crystal	space group	theory	cell volume per atom [A^3/atom]	lab value
Br6 Cs1 Pu1 Sr1	No. 163	r2SCAN+U	45.3	-
Cu1 Ni3 Rh1	No. 11	r2SCAN meta-GGA	11.5	-
Ni1 Pr1 Si2	No. 63	r2SCAN meta-GGA	17.5	-
Cu1 Ni6 S8	No. 148	r2SCAN meta-GGA	15.8	-
Ge1 K1 Li3 O4	No. 2	r2SCAN meta-GGA	11.4	volume 11.56 Å³/atom (diffraction)
Al3 Ga2 Sn1 Sr5	No. 187	r2SCAN meta-GGA	28.0	-
C30H28N2O4	P-1	r2SCAN+rVV10	8.9	-
Ir2 Sc1 Ta1	No. 6	r2SCAN meta-GGA	16.4	-
Ca4 N2 Te1	No. 63	r2SCAN meta-GGA	21.3	-
Mn1 O24 P6 Ti3	No. 146	r2SCAN+U	13.1	-
KH3PO3F	P21/c	r2SCAN meta-GGA	12.4	volume 12.70 Å³/atom (diffraction)
BaCuAs2O7	P21/c	r2SCAN meta-GGA	14.6	-
Nd2Zn5Sn	Cmcm	r2SCAN meta-GGA	20.6	volume 20.81 Å³/atom (200 K, diffraction)
Ca4Zn3Al	R-3m	r2SCAN meta-GGA	24.8	-
Cu2SnGeAs4	I-4	r2SCAN meta-GGA	22.5	-
As2 Cu1 O2 Y2 Zn1	No. 115	r2SCAN meta-GGA	16.8	-